formula	space group	system	theory	result	lab value
Al$_{2}$SiO$_{5}$	#44	-	DFT-r2SCAN	mean atomic volume 10.9 Å3/atom	Al2SiO5 (P-1): volume 9.17 Å³/atom (298 K, diffraction)
Ag$_{2}$CdGePo$_{4}$	#82	-	r2SCAN+rVV10	density ρ 7.38 g/cc; formation energy with respect to competing phases 102 meV atom⁻¹; cohesive energy of the solid 2.67 eV/atom; total density of states (TDOS) at E$_{F}$ 0.02 per eV per atom	-
HgAs2S4	P1	-	DFT-r2SCAN	density ρ 4.37 g/cc; formation energy with respect to competing phases 30 meV atom⁻¹; cohesive energy of the solid 2.72 eV/atom	-
CoNi2Sn2	Pnma	-	DFT-r2SCAN	calculated band-gap energy 0.00 eV	-
KLaVWO$_{6}$	#148	-	DFT-HSE06	calculated band-gap energy 1.37 eV	-
α-PbO2-type CaCl$_{2}$	-	-	DFT-r2SCAN	total magnetic moment per atom 0.00 μB/atom	-
hafnium titanium oxide HfTiO$_{4}$	#14	non-spin-polarized	DFT-r2SCAN	density ρ 7.01 g/cc; cohesive energy of the solid 7.27 eV/atom	HfTiO4 (Pbcn): density 7.21 g/cm³
wurtzite BeS	P63mc	-	DFT-r2SCAN	E$_{form}$ -1.21 eV/atom	BeS (F-43m): formation enthalpy -233 kJ/mol (298 K, thermochemical tables)